At the PBE level, a substitutional Au impurity at the Ni site in hexagonal MnNiGe in P63/mmc, hexagonal (25% Au) shows a density of states within about 0.4 eV of the Fermi level of 0.609 states/eV per atom, a spin polarisation near the Fermi level of -14.72 %, a net spin moment of the cell of 12.44 μB and a largest spin moment on one atom of 3.503 μB. According to HSE06, an atomically thin sheet of Bi3SbSeTe5 in Cm, monoclinic (2 layers) (remark: doubtful) has an electron affinity of 4.28 eV. At the vdW-DF-cx level, the (010) face of hafnium titanate (HfTiO4) in Pc, monoclinic (9.4 Å film) shows an electron affinity of 4.70 eV. According to PBE+D3(BJ), a neutral native Se interstitial in 1T-platinum(IV) selenide in P-3m1, trigonal (27-atom cell) has a largest shift of a host atom of 1.978 Å. At the PBEsol level, Pb3Cd3Se2STe3 in Cm, monoclinic (remark: doubtful: it includes the strain energy of another functional's geometry) shows an energy of mixing from PbCdSeTe and PbCdSTe in the R3m structure of 0.863 meV/atom. According to r2SCAN, a substitutional S impurity at the F site (site 4 of 4) in GaAl2F9 in Cmmm, orthorhombic (1 in 18) has a calculated widest gap near the Fermi level of 2.279 eV and a calculated gap between filled and empty levels of 1.280 eV. At the PBE+D3(BJ) level, InGaTe2 in R3m, rhombohedral shows a lattice constant a of 4.258 Å, a lattice constant c of 24.74 Å, a density of 5.639 g/cm³, a mean distance to the nearest neighbour of 2.703 Å and a mean distance from Te to its 3 nearest neighbours of 2.784 Å. According to vdW-DF-cx, a substitutional Sb impurity at the Bi site in BiPd in P63/mmc, hexagonal (6.25% Sb) has a density of states within about 0.4 eV of the Fermi level of 0.484 states/eV per atom. At the HSE06@PBE level, the SnGeSTe(11-20) surface in R3m, rhombohedral (4.1 Å film) shows a calculated smallest direct gap of 1.861 eV. Experiment gives BaCl2 (Pnma) a formation enthalpy of -855 kJ/mol (298 K). At the rSCAN level, barium dichloride (BaCl2) in P-62m, hexagonal (remark: doubtful: it includes the strain energy of another functional's geometry) shows an energy of formation of -2.90 eV/atom. According to PBE, a substitutional Pd impurity at the Ni site (next to 4 Co, 4 Fe and 4 Ni) in Fe2Co3Ni3 in P-4m2, tetragonal (8.33% Pd) has a density of states within about 0.4 eV of the Fermi level of 0.876 states/eV per atom, a spin polarisation near the Fermi level of -54.03 %, a net spin moment of the cell of 47.9 μB and a largest spin moment on one atom of 2.791 μB. According to PBEsol, a neutral interstitial H atom in layered hexagonal aluminium nitride (48-atom cell) has a largest shift of a host atom of 0.087 Å. According to PET-OMAD-S (machine-learned potential), CaPtGa in Pnma, orthorhombic has an energy of formation of -0.90 eV/atom. At the PBEsol level, a substitutional W impurity at the Cr site in LaCrGe3 in P63/mmc, hexagonal (25% W) shows a density of states within about 0.4 eV of the Fermi level of 0.430 states/eV per atom, a spin polarisation near the Fermi level of -0.12 %, a net spin moment of the cell of 4.546 μB and a largest spin moment on one atom of 1.654 μB. Measurements on ThSiO4 (I41/amd) find a volume of 13.45 Å³/atom (diffraction). According to LDA, thorium(IV) silicate (ThSiO4) in I41/amd, tetragonal has a volume of 13.1 Å³/atom. According to LDA, an atomically thin sheet of alpha-argentic fluoride in Pbca, orthorhombic (1 layer) has a cleavage energy of 0.64 J/m2. According to PBE+D4, H-lanthanum orthoborate has a calculated band gap of 4.08 eV. According to PBE, delta-molybdenum mononitride in P63mc, hexagonal has a density of states within about 0.4 eV of the Fermi level of 0.398 states/eV per atom. At the r2SCAN level, a neutral C monovacancy in CSi9 in I-4m2, tetragonal (50-atom cell, C-rich) (remark: doubtful: it includes the strain energy of another functional's geometry) shows a defect formation energy of 0.39 eV. According to PBEsol, V2ZnAl in P4/mmm, tetragonal (remark: doubtful) has a mean Fermi velocity of 2.766 10⁵ m/s. At the HSE06@PBE level, the (100) face of strontium hydride bromide (SrHBr) in P4/nmm, tetragonal (8.4 Å film) shows a calculated smallest direct gap of 4.840 eV. According to PBEsol, the ScVAlAs(100) surface in Pmn21, orthorhombic (3.7 Å film) has a mean distance to the nearest neighbour of 2.537 Å, a distance between the film's outermost nuclei of 2.994 Å and a shortest distance between two atoms of 2.496 Å. According to PBE, the (10-10) face of mercury(II) telluride (HgTe) in P3221, trigonal (9.6 Å film) has a surface energy of 0.29 J/m2. According to SevenNet-l3i5 (machine-learned potential), the (10-10) surface of AgHF2 in R-3m (8.9 Å film) has a surface energy of 0.26 J/m2.